Calculated properties

[DFT-HSE06] Ga3Al2PAs4 (space group Cm, #8), (010) surface plane, 8.0 Å film: calculated smallest valence-to-conduction band gap at the same k-point = 1.815 eV
[HSE03] Y3NiGa3Sn2 (space group P-62m), (10-10) surface, 12.4 Å film: calculated energy gap = 0.00 eV
[DFT (LDA)] GeSi3C (space group R-3m, #166), (11-20) surface plane, 7.2 Å film (remark: doubtful: it includes the strain energy of another functional's geometry): E_surf = 1.27 J m⁻²
[DFT-HSE06] YIr4Ge6 (space group I-42m, #121), (001) surface plane, 8.9 Å film (remark: doubtful: it includes the strain energy of another functional's geometry): E_surf = 1.35 J m⁻²
[DFT-r2SCAN] Ta2WGe6 (space group C222, #21), (001) surface plane, 13.4 Å film: calculated energy gap = 0.00 eV
[MS1] TiCl2 (space group Fmm2), sheet, 2 layers: calculated smallest valence-to-conduction band gap at the same k-point = 1.280 eV
[DFT-r2SCAN] 15R-silicon carbide, Mo at the Si position (site 5 of 5), 20% Mo: a = 3.091 angstrom, unit cell dimension c = 39.29 angstrom, average distance from the impurity site to the 4 nearest atoms = 2.037 angstrom, relative change in mean atomic volume = 4.928 %
[AM05] MgCdZn2S4 (space group P3m1, #156): calculated largest spacing between adjacent energy levels near the Fermi level = 1.826 eV, calculated ε(lowest unoccupied) − ε(highest occupied) = 1.826 eV
[DFT-PBEsol] C15 ThOs2, neutral Th monovacancy, 24-atom cell: mean density of states in a window of roughly ±0.4 eV centred on EF = 1.001 states/eV per atom
[DFT-HSE06] Al5As3Sb2 (space group R3m, #160): calculated largest spacing between adjacent energy levels near the Fermi level = 1.331 eV, calculated ε(lowest unoccupied) − ε(highest occupied) = 1.331 eV
[vdW-DF2] TiSi (space group Cmcm), (010) surface, 9.3 Å film: mean density of states in a window of roughly ±0.2 eV centred on EF = 0.863 states/eV per atom
[mBEEF] tetragonal diplatinum silicide, Pb at the Pt position, 1 in 16: mean density of states in a window of roughly ±0.4 eV centred on EF = 0.344 states/eV per atom
[r2SCAN+rVV10] LiO2 (space group Pa-3), (001) surface, 9.6 Å film: valence band maximum below the vacuum level = 5.11 eV
[DFT-r2SCAN] L12 TaRh3: mean density of states in a window of roughly ±0.4 eV centred on EF = 0.556 states/eV per atom
[PBEsol+DMFT] La3RhAl3Sn2 (space group P-62m, #189), (10-10) surface plane, 12.9 Å film: highest long-lived on-site d-electron moment in the paramagnetic (PM) phase = 0.032 μ_B, maximum short-time (τ = 0) d-shell moment = 1.197 μ_B, QP mass enhancement = 1.011
[DFT-PBEsol] InSb2Te4, neutral Te-on-In antisite in a sheet, 28-atom cell, from the pure elements (remark: doubtful): formation enthalpy = 1.02 eV
[DFT-r2SCAN] Co5Ga4Ge (space group P4/mmm), (101) surface, 11.1 Å film: mean density of states in a window of roughly ±0.2 eV centred on EF = 0.417 states/eV per atom, spin polarisation in the vicinity of the Fermi level = 14.87 %, largest on-site spin moment = 1.813 μ_B
[TPSS] TiNbN2 (space group P2/m), neutral Nb vacancy (site 1 of 2), 24-atom cell: mean density of states in a window of roughly ±0.4 eV centred on EF = 0.375 states/eV per atom
[DFT-r2SCAN] hexagonal yttrium indium oxide (space group P63cm, #185), Te at the In position, 1 in 6 (remark: doubtful): calculated largest spacing between adjacent energy levels near the Fermi level = 0.922 eV [expt.: undoped YInO3 (P63cm): band gap 3.8 eV (powder, diffuse reflectance edge)]
[DFT-HSE06] PtPS (space group P213), (001) surface, 11.6 Å film (remark: doubtful: this k-mesh is coarse for a metal): E_vac − E_CBM = 5.25 eV
[DFT-r2SCAN] RbAuS2O8 (space group P-1, #2), neutral Cu in an interstitial position, 36-atom cell, from the pure elements (remark: doubtful: the cell isn't fully relaxed): formation enthalpy = 0.37 eV
[DFT-r2SCAN] Y2Pt2Sn (space group P4/mbm), (100) surface, 11.4 Å film: electron work function = 3.12 eV
[PBEsol+D3] In4GaAlAs6 (space group Pm, #6), neutral interstitial Al, 24-atom cell: calculated ε(lowest unoccupied) − ε(highest occupied) = 0.000 eV
[DFT-HSE06] Sc3Ga, thin (10-10)-oriented layer, about 11 Å thick, with Ti for the outermost Sc: magnetization M = 0.89 μ_B/atom
[PET-OMat-S (machine-learned potential)] Na3HoCl6 (space group P21/c, #14): volume per atom = 26.0 Å³/atom [expt.: volume 25.39 Å³/atom (293 K, diffraction)]
[DFT-PBEsol] MnCo4Ga3 (space group R-3m, #166), neutral Mn monovacancy, 32-atom cell: mean density of states in a window of roughly ±0.4 eV centred on EF = 0.713 states/eV per atom, spin polarisation in the vicinity of the Fermi level = 21.18 %, largest on-site spin moment = 2.874 μ_B
[PBEsol+SOC] Sr2Ag2NiO2Se2 (space group I4/mmm, #139): magnetization M = 0.09 μ_B/atom
[DFT-PBEsol] Mn2Fe4Ni (space group R-3m, #166), (11-20) surface plane, 4.8 Å film (remark: doubtful): E_surf = 3.15 J m⁻²
[PBEsol+DMFT] Hf2VZn (space group P4/mmm, #123): highest long-lived on-site d-electron moment in the paramagnetic (PM) phase = 1.280 μ_B, maximum short-time (τ = 0) d-shell moment = 2.207 μ_B, QP mass enhancement = 1.973
[r2SCAN+D3(BJ)-ATM] AgZnInSe3 (space group Cm, #8), (010) surface plane, 4.1 Å film: valence band maximum below the vacuum level = 5.71 eV
[DFT (LDA)] Sr2AlGeP (space group P21/m, #11), (010) surface plane, 16.9 Å film (remark: doubtful: it includes the strain energy of another functional's geometry): E_surf = 1.00 J m⁻²
[DFT-r2SCAN] SrNiO3 (space group Pm-3m), neutral Ni vacancy, 40-atom cell, from the pure elements (remark: doubtful: the cells may be in different spin or electronic states, so their differences needn't come from the stated change): formation enthalpy = 5.42 eV